DFT results

crystal & symmetry & case & method & remark & result & measured \\
\hline
AlAgZr2 & P4/mmm & +1% [110] uniaxial strain & PET-OMAD-S (machine-learned potential) & - & softest optical mode frequency at q = 0 (negative if unstable) 101.9 cm-1 & - \\
full-Heusler SnPd2Y & - & at a pressure of 5 GPa & PET-OMAD-S (machine-learned potential) & - & softest optical mode frequency at q = 0 (negative if unstable) 83.41 cm-1 & - \\
HfNb3 & P4/mmm & - & PET-OMAD-S (machine-learned potential) & - & softest optical mode frequency at q = 0 (negative if unstable) 85.87 cm-1 & - \\
Al6N2P2SbAs & P1 & - & r²SCAN & - & volume per atom 18 A^3/atom & - \\
BeCd4Te5 & R3m & -1% [0001] uniaxial strain & MACE-MPA-0 (machine-learned potential) & - & volume per atom 34 A^3/atom & - \\
Zr2Hf & P6/mmm & - & r²SCAN & - & softest optical mode frequency at q = 0 (negative if unstable) 105.8 cm-1; basal-plane resistivity due to electron-phonon scattering at 300 K 35.72 uOhm cm; ρph(300 K) along c 29.32 uOhm cm; dimensionless electron–phonon coupling λel-ph 0.425; electronic mean free path at T = 300 K 5.036 nm & - \\
InGa4AsBi4 & R3m & - & r²SCAN & - & theoretical energy gap 0.0 eV & - \\
RuIn3 & P42/mnm & +0.8% uniaxial strain along [110] & r²SCAN & - & lattice constant a 7.047 Å; lattice parameter c 7.269 Å; volumetric mass density 8.198 g cm⁻³; average nearest-neighbor distance 2.674 Å; shortest center-to-vertex distance in the In coordination polyhedron 2.653 Å; distance from indium to the furthest atom in its first coordination sphere 2.786 Å & unstrained RuIn3 (P42/mnm): a = 6.995, c = 7.236 Å (powder X-ray diffraction) \\
AlBaSb2O8 & P-3m1 & - & GGA-PBEsol & - & softest optical mode frequency at q = 0 (negative if unstable) -75.51 cm-1 & - \\
2H-Au & - & -0.5% [11-20] uniaxial strain & HSE12s & doubtful: the k-mesh, or the interpolation on it, may be too coarse; without LO-TO splitting & maximum zone-center phonon frequency (no LO-TO splitting) 142 cm-1 & - \\
TiW4Ta2 & R-3m & - & PET-MAD-S 1.6 (machine-learned potential) & - & E_f -0.1 eV per atom & - \\
Cu2ZnSiS4 & Pmn21 & +1.5% uniaxial strain along [001] & AM05 & - & theoretical energy gap 1.6 eV & unstrained Cu2ZnSiS4 (orthorhombic, wurtzite-derived, Pmn21): band gap = 3.25 eV \\